- Ta2Ru4ZnSn (Fd-3m): HSE06 calculated least direct gap 0.36 eV, density 13.11 g/cm³, energy above competing phases -137 meV/atom
- Be3Sn2P4Se (P1): r2SCAN calculated least direct gap 2.03 eV
- ordered Hg0.25Zn0.75Se (P-43m): HSE06 calculated least direct gap 1.66 eV, calculated band gap with spin-orbit coupling 1.52 eV
- ScAlO3 (P6_3mc): HSE06 calculated least direct gap 6.15 eV
- ZnInGeAs3 (C222_1): HSE06 calculated least direct gap 0.74 eV
- K3As4OBr2Cl4F7 (P1): HSE06 calculated least direct gap 4.57 eV, calculated band gap with spin-orbit coupling 4.52 eV, density 2.63 g/cm³, energy above competing phases 25 meV/atom
- B1 SrTe: r²SCANh calculated least direct gap 3.44 eV, calculated band gap with spin-orbit coupling 2.38 eV, density 4.74 g/cm³, energy above competing phases -343 meV/atom; vs measured: smallest direct gap = 3.6 eV (optical spectroscopy), density = 4.83 g/cm³ (rock-salt)
- Cs2HfWB2O9 (P2_12_12_1): HSE06 calculated least direct gap 5.65 eV
- TlScSe2 (P63/mmc): HSE06 calculated least direct gap 2.12 eV, calculated band gap with spin-orbit coupling 0.91 eV, density 6.46 g/cm³, energy above competing phases -30 meV/atom
- CdMnS2 (P3m1): HSE06 calculated least direct gap 2.73 eV
- monoclinic HfO2 (P2_1/c): HSE06 calculated least direct gap 5.77 eV, calculated band gap with spin-orbit coupling 5.69 eV; vs measured: smallest direct gap = 5.61 eV (monoclinic, powder, 300 K, diffuse reflectance), band gap = 5.7 eV (monoclinic)
- La6TeO12 (R-3): HSE06 calculated least direct gap 4.72 eV
- SnPTe3 (R-3): HSE06+D3 calculated least direct gap 1.07 eV, density 5.77 g/cm³, energy above competing phases 113 meV/atom; vs measured: SnPTe3 (phase not stated): density = 6.18 g/cm³
- MoFe2Si5 (P-4n2): HSE06 calculated least direct gap 1.01 eV
- Nb2Mo4O17 (P-1): HSE06 calculated least direct gap 2.87 eV, calculated band gap with spin-orbit coupling 2.86 eV
- TiV2O6 (Amm2): HSEsol calculated least direct gap 2.21 eV, density 4.66 g/cm³, energy above competing phases 15 meV/atom